Within r2SCAN, Cd2Sn2HgTe5 in Cm is found to have a V/N of 29.6 Å3/atom.
Within PBEsol, CuNbO3 in P21/c is found to have a V/N of 10.9 Å3/atom. Experiment gives CuNbO3 (C2/m) a volume of 13.54 Å³/atom (diffraction).
tetragonal strontium zirconium trioxide in I4/mcm was studied in LDA, where its V/N equals 13.4 Å3/atom. As measured, SrZrO3 (Pnma) has a volume of 13.79 Å³/atom (diffraction).
LiTlBr2Cl2 in Cm was studied in HSE06+D3, where its V/N equals 26.9 Å3/atom.
I3F in Cmc21 was studied in LDA, where its V/N equals 31.8 Å3/atom.
Co3P2O8 in Cmce was studied in r2SCAN, where its V/N equals 9.8 Å3/atom. Experiment gives Co3P2O8 (P21/c) a volume of 11.17 Å³/atom (diffraction).
VMo2NbO8 in P2/m was studied in PBEsol, where its V/N equals 10.7 Å3/atom.
Fe8Ag in I4/mmm was studied in MACE-MPA-0 (machine-learned potential), where its V/N equals 12.6 Å3/atom.
TaVSi3C5 in P3m1 was studied in r2SCAN, where its V/N equals 11.3 Å3/atom.
Ta4MoSe10 in R3m was studied in r2SCAN+rVV10, where its V/N equals 21.8 Å3/atom.
CuSnSb2 in I-42d (at 3 GPa) was studied in PET-MAD-S 1.6 (machine-learned potential), where its V/N equals 28.0 Å3/atom.
LiMgSeH in R-3m was studied in HSE06, where its V/N equals 18.3 Å3/atom.